Simulation summary

We ran PBEsol on monoclinic WTiRu2O8 [P2/m] (-0.75% uniaxial strain along [001]) and found that its electronic density of states near the Fermi level (within about 0.4 eV) is 0.522 states/eV per atom, its strain energy is 0.266 meV/atom and its uniaxial stress (+ tensile, − compressive) is -0.903 GPa.
When tetragonal Pb2HfNbO6 [P4/mmm] (+1% uniaxial strain along [001]) is calculated with PBE, the total density of states (TDOS) at EF is 0.393 states/eV per atom.
We ran HSE06@PBE on a sheet of Mo2S3Te (+1.5% biaxial strain in its plane) and found that its ionization energy is 5.56 eV.
We ran revPBE on LiCoF4 [P21/c] (+2% uniaxial strain along [010]) and found that its computed electronic band gap is 0.47 eV.
We ran PBE on trigonal Hf3Zr3C4 [P3m1] (on the lattice of Hf3Ti3C4) and found that its electronic density of states near the Fermi level (within about 0.2 eV) is 0.184 states/eV per atom.
When trigonal SnSi5C6 [P3m1] (+1.5% biaxial strain in the (0001) plane) is calculated with PBE, the computed min. direct gap is 2.499 eV.
When tetragonal LaSr2NbO6 [P4/mmm] is calculated with PBE, the computed electronic band gap is 0.00 eV.
We ran PBEsol on rhombohedral MgZnGe2O6 [R3] (-2.4% uniaxial strain along [11-20], other dimensions held) and found that its strain energy is 6.761 meV/atom and its uniaxial stress (+ tensile, − compressive) is -8.986 GPa.
When trigonal NbReSSe3 [P3m1] is calculated with r²SCAN+rVV10, the computed electronic band gap is 0.00 eV.
When monoclinic K2PbSnO3 [C2] is calculated with PBEsol, the shortest K nearest-neighbour distance is 2.780 Å and the d_max from K to its first coordination shell is 3.000 Å.
We ran PBEsol on wurtzite InSb [P6_3mc] and found that its bulk modulus B is 43 GPa. In experiments on InSb (zincblende, F-43m), the bulk modulus is 46 GPa.
When tetragonal Rb3TaO8 [I-42m] (on the lattice of Cs3TaO8) is calculated with PBEsol (remark: without LO-TO splitting), the highest optical phonon frequency at Γ is 896 cm⁻¹. As measured, unstrained Rb3TaO8 (I-42m) has a highest zone-centre phonon of 831 cm⁻¹ (powder, room-temperature Raman).
When orthorhombic Mg2Zn3O5 [Imm2] (-2.25% biaxial strain in the (001) plane) is calculated with PET-OMAD-S (machine-learned potential), the average volume per atom is 11.7 Å3/atom.
We ran r²SCAN+rVV10 on WMo2VTe8 [Pm] (-1.2% biaxial strain in the (001) plane) and found that its electronic density of states near the Fermi level (within about 0.4 eV) is 0.357 states/eV per atom, its strain energy is 3.322 meV/atom and its mean in-plane stress (negative in compression) is -1.690 GPa.
When a sheet of In3AlGa2Se6 (+1.2% biaxial strain in its plane) is calculated with PBEsol, the mean NN distance is 2.556 Å, the z_max − z_min of the atomic positions is 5.061 Å, the shortest Se nearest-neighbour distance is 2.480 Å and the d_max from Se to its first coordination shell is 2.637 Å.
We ran PBEsol on trigonal Sn6S5Se [P-3m1] and found that its average volume per atom is 24.1 Å3/atom.
We ran r2SCAN on AgDyO2 [I41/amd] and found that its magnetic moment is 1.25 μB/atom.
We ran MACE-MPA-0 (machine-learned potential) on bixbyite Y2O3 (+2.4% biaxial strain in the (001) plane) and found that its average volume per atom is 15.7 Å3/atom. Experimentally, unstrained Y2O3 (Ia-3) has a volume of 14.87 Å³/atom (diffraction).
When trigonal Ge2Sc2Te5 [P-3m1] is calculated with rVV10, the mass per unit volume is 5.413 g/cm³, the mean NN distance is 2.957 Å, the unit-cell edge length a is 4.235 Å, the c is 17.25 Å and the ⟨dNN⟩ (Sc site, 6-fold coordination) is 2.987 Å.
We ran PBE+U on monoclinic K2Sb2Co2O7 [C2/m] and found that its magnetic moment is 0.00 μB/atom.
When cubic TaCu [Pm-3m] (started as CsCl type) is calculated with PBE, the shear modulus (VRH average) is 35.42 GPa, the Hill Young's modulus EH is 99.95 GPa, the ΔE relative to the CuPt-type structure is -66.01 meV/atom and the Hill-averaged Poisson ratio is 0.411.
We ran PET-MAD-S 1.6+D3(BJ) (machine-learned potential) on trigonal Mo2SSe2Te [P3m1] (+0.75% biaxial strain in the (0001) plane) and found that its strain energy is 1.147 meV/atom and its mean in-plane stress (negative in compression) is 1.215 GPa.
When monoclinic LuInTa2O8 [P2] (+1.5% biaxial strain in the (001) plane) is calculated with rSCAN, the computed electronic band gap is 4.14 eV.
We ran r2SCAN on rhombohedral Cd6PAs3 [R-3m] and found that its ΔEf is 0.01 eV/atom.